CuAs2 (space group Pnnm)
functional: LDA (VWN)
density of states within about 0.2 eV of the Fermi level: 0.434 states/eV per atom

ZnSiN2 (space group P3m1), +2.25% shear strain between [11-20] and [1-100]
functional: GW (G0W0 from PBE)
calculated band gap: 1.66 eV

cubic BaTiO3 (space group Pm-3m)
functional: DFT (PBE)
calculated smallest direct gap: 1.970 eV
expt.: band gap = 3.41 eV (thermal gap from high-temperature equilibrium conductivity (above 600 C), conductivity minimum vs PO2)

GePS3 (space group Pc)
functional: vdW-DF2
mean electron mass: 0.73 electron masses

Al12As9SbP2 (space group Pm), +2.4% biaxial strain in the (010) plane
functional: CHGNet 0.3.0 (machine-learned potential)
volume: 23.8 Å³ per atom

CdSiNSb (space group P3m1), at 0.5 GPa
functional: PET-OMAD-S+D3(BJ) (machine-learned potential)
volume: 19.9 Å³ per atom

Bi2InSbTe6, nanosheet, +0.5% biaxial strain in its plane
functional: PW91
remark: doubtful
electron affinity: 4.96 eV

HfMo2Nb2N5 (space group I4mm)
functional: DFT (PBEsol)
density: 9.907 g/cm³
mean distance to the nearest neighbour: 2.157 Å
lattice constant a: 3.072 Å
lattice constant c: 22.24 Å
mean distance from the Mo site to its 6 nearest neighbours: 2.211 Å

TiWC2 (space group Pmm2)
functional: MACE-MPA-0 (machine-learned potential)
energy of formation: -0.26 eV per atom

Th2Pd (space group I4/mcm), on the lattice of Th2Cu
functional: PET-OMat-S (machine-learned potential)
remark: without LO-TO splitting
top optical phonon: 166 cm⁻¹

ZnTe (space group F-43m), -0.75% biaxial strain in the (001) plane
functional: MACE-MPA-0 (machine-learned potential)
volume: 29.7 Å³ per atom
expt.: unstrained ZnTe (F-43m): volume = 28.08 Å³/atom (diffraction)

Ga2AlP3 (space group I-4m2)
functional: r²SCAN+D3(BJ)
transverse speed of sound in a polycrystal: 3.936 km/s
elastic Debye temperature: 476.9 K

ordered InSe0.5S0.5 (space group P-6m2), -1.5% uniaxial strain along [11-20], other dimensions held
functional: PBE+D3(BJ)
remark: doubtful: the differences between the cells may be largely numerical noise or rounding
hole mass (harmonic mean over directions): 0.200 m_e

SnSi4Ge5 (space group Imm2), +3% shear strain between [001] and [100]
functional: DFT (PBE)
energy relative to the unstrained cell: 3.916 meV/atom
shear stress: 1.794 GPa

HgGa2As2 (space group Cmmm)
functional: DFT-LDA
energy of formation: 0.06 eV per atom

Co3Ni2Si10 (space group C2/m), -3% uniaxial strain along [100], other dimensions held
functional: DFT (PBEsol)
density of states within about 0.4 eV of the Fermi level: 0.211 states/eV per atom
energy relative to the unstrained cell: 12.28 meV/atom
uniaxial stress, positive in tension: -10.77 GPa

ordered Sn0.25Ge0.75Br2 (space group P-6m2)
functional: rev-vdW-DF2
lattice constant a: 3.920 Å
lattice constant c: 29.52 Å
density: 4.124 g/cm³
mean distance to the nearest neighbour: 2.900 Å

Pb2TiSnO6 (space group P4/mmm)
functional: DFT (PBEsol)
density: 8.790 g/cm³
mean distance to the nearest neighbour: 2.130 Å
lattice constant a: 4.008 Å
lattice constant c: 7.961 Å
mean distance from the Pb site to its 12 nearest neighbours: 2.828 Å

AlB3N4 (space group Pm), +2% uniaxial strain along [100], other dimensions held
functional: rev-vdW-DF2
mean distance to the nearest neighbour: 1.555 Å
shortest distance from Al to its first shell of neighbours: 1.833 Å
longest distance from Al to its first shell of neighbours: 1.978 Å

L12 AuCu3
functional: DFT (PBEsol)
lattice constant a: 3.714 Å
density: 12.56 g/cm³
mean distance to the nearest neighbour: 2.626 Å
expt.: a = 3.76 Å (Cu3Au type (L1_2))

PbCd3S2Se2 (space group Cm), +2% biaxial strain in the (100) plane
functional: DFT (PBEsol)
remark: doubtful: the gap is so narrow that the bands may be inverted
mean electron mass: 0.24 electron masses

ordered GaSe0.875S0.125 (space group P3m1), -3.6% biaxial strain in the (0001) plane
functional: PBE+D3(BJ)
strain normal to the (0001) plane: 2.143 %

Y3AlO6 (space group Cm), +2.4% biaxial strain in the (001) plane
functional: DFT (PBE)
remark: doubtful
hole mass (harmonic mean over directions): 3.346 m_e

SnO, nanosheet, +1% biaxial strain in its plane
functional: DFT (PBEsol)
electron affinity: 2.51 eV

BiSbS3, nanosheet
functional: DFT (PBE)
calculated smallest direct gap: 1.364 eV

Pt3TeSe5 (space group P3m1), +4.5% biaxial strain in the (0001) plane, other dimensions held
functional: PBE+D3(BJ)
mean distance to the nearest neighbour: 2.607 Å
shortest distance from Pt to its first shell of neighbours: 2.592 Å
longest distance from Pt to its first shell of neighbours: 2.669 Å

CoCuSn8 (space group C222)
functional: DFT (PBEsol)
volume: 22.4 Å³ per atom

ordered In0.75Ga0.25P (space group P-43m)
functional: DFT-LDA
calculated band gap: 0.80 eV
expt.: In0.75Ga0.25P (P63mc): band gap = 1.6 eV (nanostructure, 10 K, photoluminescence assigned to band-to-band emission)

Sc3W3Bi2 (space group Amm2), at 2 GPa
functional: PET-OMAD-S (machine-learned potential)
volume: 19.8 Å³ per atom

zincblende GaN (space group F-43m)
functional: DFT (PBE)
shear modulus (Hill average): 101.6 GPa
Young's modulus (Hill average): 254.7 GPa
elastic constant C11: 252.8 GPa
elastic constant C12: 131.3 GPa
elastic constant C44: 143.5 GPa
expt.: C11 = 285 GPa (4.7 K, picosecond acoustics); GaN (F-43m): Young's modulus = 293 GPa (film, Berkovich nanoindentation), C12 = 149 GPa (film, 515 nm, 295 K, surface Brillouin scattering), C44 = 157.7 GPa (film, 515 nm, 295 K, surface Brillouin scattering); GaN (P63mc): shear modulus = 118 GPa

Sb2STe2, nanosheet, +1.2% biaxial strain in its plane
functional: r2SCAN meta-GGA
electron affinity: 4.42 eV

Rb3NaMg4F12 (space group Im-3m), +1.5% biaxial strain in the (111) plane
functional: DFT (PBE)
energy relative to the unstrained cell: 2.570 meV/atom
mean in-plane stress, positive in tension: 1.985 GPa